compound; space group; system; functional; remark; result; lab value
ordered Hg0.5Zn0.5Se0.5Te0.5; P2; v_Te^0 center (next to 1 Hg and 3 Zn), simulation box of 24 atoms; PBEsol; -; "average outward breathing displacement of the defect's nearest neighbours 0.386 Å; largest displacement magnitude among host-lattice atoms 1.476 Å"; -
TaAgCu2S2Te2; P2; -; PBE; -; "crystal density 5.816 g/cc; ⟨d_NN⟩ 2.438 Å; cell parameter a 5.823 Å; unit-cell parameter b 5.799 Å; unit cell dimension c 6.229 Å; cell angle beta (conventional cell) 93.64 degrees"; -
titanium mononitride (001); -; 4.2-Å-thick slab; PBEsol; -; N(E) within ~0.2 eV of E_F 0.537 states/eV per atom; -
chalcopyrite silver aluminium telluride; -; -; PBEsol+D3(BJ); -; computed direct gap E_g,dir 1.441 eV; band gap 2.35 eV (chalcopyrite)
PtNa2H6 (110); Fm-3m; 7.7-Å-thick slab; r²SCAN; -; conduction band minimum below the vacuum level 2.31 eV; -
iron (001); Fm-3m; 5.1-Å-thick slab; MEAM (force field); -; surface energy σ 2.37 J m-2; Fe (δ, Im-3m): mean surface energy 1.91 J/m² (at melting point, in argon, zero creep)
ordered In0.5Ga0.5S0.5Se0.5; P-3m1; 2D sheet, 1-layer; r2SCAN+rVV10; doubtful; ionization potential (IP) 6.11 eV; -
ilmenite-type magnesium metastannate (11-20); -; 7.9-Å-thick slab; r2SCAN+D3(BJ); -; conduction band minimum below the vacuum level 5.12 eV; -
NdOI; P4/nmm; 2D sheet, 1-layer; PBE+D3; -; maximum atom-resolved spin moment 3.272 μB; -
epsilon-indium monoselenide; -; 2D sheet, 2 layers thick; LDA; -; ionization potential (IP) 5.85 eV; -
hafnium dioxide (100); C2/m; 18.9-Å-thick slab; PBE0@PBE; -; conduction band minimum below the vacuum level 1.36 eV; HfO2 (phase not stated): electron affinity 2.5 eV
AgCu4Al5; Cm; -; EAM (force field); "doubtful: it relaxed to a cell whose proportions differ from the given one's by over 8%; without LO-TO splitting"; ω_max(Γ) 305 cm^-1; -
ordered W0.5Mo0.5Se1.5Te0.5; P3m1; -; HSE06; -; "computed largest E_g near the Fermi energy 1.079 eV; computed highest occupied to lowest unoccupied eigenvalue gap 1.079 eV"; -
ordered Si0.375Ge0.625; P-43m; -; r²SCAN; -; θ_D from elastic constants 446.9 K; -
Sc2AgNaTeSe3; Pmmm; -; LDA; -; heat of formation -1.12 eV atom⁻¹; -
Al3GaO6; R3; -; HSE06@PBE; -; computed E_g 6.67 eV; Al3GaO6 (alloy, R-3c): band gap 7.88 eV (film, XPS energy-loss onset)
Hf5ZrN6; C2/m; (100) surface, 14.5 Å film; PBE; -; computed E_g 0.00 eV; -
wurtzite InN; P63mc; (10-10) surface, 6.1 Å film; PET-OMat-S (machine-learned potential); -; surface energy σ 1.11 J m-2; -
HfNb3N4; P-6m2; neutral N vacancy (next to 6 Nb), 32-atom cell; PBEsol; -; "average outward breathing displacement of the defect's nearest neighbours 0.000 Å; largest displacement magnitude among host-lattice atoms 0.043 Å"; -
CdZnTe2; I-42d; (110) surface, 8.9 Å film; PW91; -; conduction band minimum below the vacuum level 3.62 eV; -
HfBa2O4 (001); I4/mmm; 13.5-Å-thick slab; PBEsol; -; conduction band minimum below the vacuum level 0.77 eV; -
Ga2AlSb3; Imm2; (100) surface, 8.7 Å film; PBEsol+D3(BJ); -; ionization potential (IP) 4.56 eV; -
ordered In0.8Ga0.2P0.8As0.2 (010); Cm; 6.2-Å-thick slab; HSE06@PBE; -; computed E_g 1.10 eV; -
Mg3ZnO4; C2/m; (010) surface, 4.5 Å film; PBEsol+D3(BJ); -; conduction band minimum below the vacuum level 3.29 eV; -
Ta4CN; P-3m1; Mo_Ta center (next to 3 C), 1/16 substitution; PBEsol; -; "cell parameter a 3.092 Å; unit cell dimension c 9.663 Å; average distance from the dopant site to its 3 nearest neighbors 2.144 Å; volumetric strain based on volume per atom -0.571 %"; -
Ag2CsI3; Cmcm; -; PBEsol; -; "harmonic average of the effective mass of holes over crystal directions 0.743 mₑ; polycrystalline shear modulus in the Voigt-Reuss-Hill approximation 5.36 GPa; Young's modulus (Voigt–Reuss–Hill average) 13.90 GPa; Poisson's ratio ν_H in the Hill approximation 0.296; v_L (polycrystal) 1.882 km/s; polycrystalline shear wave velocity 1.012 km/s"; -
YSc2AlN4; Pmmm; -; LDA; -; "crystal density 4.902 g/cc; ⟨d_NN⟩ 2.157 Å; cell parameter a 3.114 Å; unit-cell parameter b 4.558 Å; unit cell dimension c 6.248 Å; average nearest-neighbor distance around Sc (CN = 6) 2.231 Å"; -
WMoS4; -; sheet; HSE06; -; "computed largest E_g near the Fermi energy 2.417 eV; computed highest occupied to lowest unoccupied eigenvalue gap 2.417 eV"; -
B3 aluminium phosphide; -; Si_Al center, 1/16 substitution; PBEsol; -; "computed largest E_g near the Fermi energy 1.409 eV; computed highest occupied to lowest unoccupied eigenvalue gap 0.000 eV"; undoped AlP (F-43m): band gap 2.45 eV (300 K, indirect)
NbTaO5 (010); P21/m; 9.6-Å-thick slab; HSE06@PBE; -; conduction band minimum below the vacuum level 3.26 eV; -
Na3SbO3; I-43m; v_Sb^0 center, pure-element reservoirs, 28-atom supercell; MACE-MPA-0 (machine-learned potential); -; energy of formation 7.06 eV; -
AlB2-type vanadium diboride; P6/mmm; -; rev-vdW-DF2; -; computed E_g 0.00 eV; band gap 0 eV (a metal, no gap)